Crystal	Symmetry	System	Functional	Remark	Result	observed
In₆Se₅S	-	two-dimensional crystal, strained +2% along both in-plane axes	r2SCAN	-	average nearest-neighbor distance ⟨dNN⟩ 2.641 Å; height difference Δz between the highest and lowest atoms 5.293 Å; distance from sulfur to the closest atom in its first coordination shell 2.556 Å; maximum first-shell bond length around sulfur 2.572 Å	-
Ti₂NbN₃	Immm	-	MACE-MPA-0 (machine-learned potential)	-	Voigt–Reuss–Hill shear modulus 128.8 GPa; polycrystalline Young's modulus (Hill) 333.0 GPa; polycrystalline Poisson's ratio ν (Hill average) 0.293; polycrystalline longitudinal sound velocity 8.288 km/s; transverse wave speed cT in a polycrystalline solid 4.486 km/s; ΘD (elastic) 692.4 K	-
MnO₂	P4₂nm	+3% biaxial (001) strain at constant perpendicular cell length	r2SCAN	-	largest on-site spin moment 2.745 Bohr magnetons; avg. in-plane stress (+ = tension) 14.18 GPa	unstrained MnO2 (P42/mnm): ordered moment = 2.34 μB (for Mn)
Li₂BiSbO₆	R3	biaxially strained by +0.8% in the (0001) plane	PBEsol	-	elastic strain energy 1.072 meV atom⁻¹; avg. in-plane stress (+ = tension) 2.164 GPa	-
ScInGa₂O₆	P3̄m1	-	LAK	doubtful: it includes the strain energy of another functional's geometry	formation energy -2.58 eV/atom	-
Al4P2BiSb	Pmm2	-	PET-OMAD-S (machine-learned potential)	-	atomic volume 24.9 Å^3/atom	-
Mo3CB2	Amm2	on the lattice of Ta3CB2	r2SCAN	-	average nearest-neighbor distance ⟨dNN⟩ 1.969 Å; mean radius of the first coordination shell around the molybdenum site 2.379 Å	-
AlGa₅N₆	Cm	-	PBE	-	harmonic mean of the directional hole effective masses 0.471 m0	-
InGaPAs	Pmm2	ε_[010] = +2.4%, uniaxial	SevenNet-l3i5+D3(BJ) (machine-learned potential)	without LO-TO splitting	highest optical phonon frequency at Γ 334 cm⁻¹	-
Sn₂Ge₃Si₇	Cm	ε_[001] = -1.5%, uniaxial	PBEsol	-	atomic volume 22.4 Å^3/atom	-
Pt₂Pd₂GeV	Pmmm	-	LDA	doubtful: it includes the strain energy of another functional's geometry	formation energy -0.18 eV/atom	-
LiSr₂Mn₃O₆	Fmmm	-	PBE+U	-	total magnetic moment per atom 0.83 μ_B/atom	-
SnSeS	P1	-	LDA	-	harmonic mean of the directional hole effective masses 0.547 m0	-
InI	-	two-dimensional crystal	r2SCAN	-	electron affinity (EA) 2.51 eV	-
Y₂Sc₂InN₅	R3m	-	LDA	-	computed smallest valence-to-conduction band gap at the same k-point 1.099 eV	-
B₅AlN₆	P31m	-	HSE03	-	computed bandgap energy 6.24 eV	-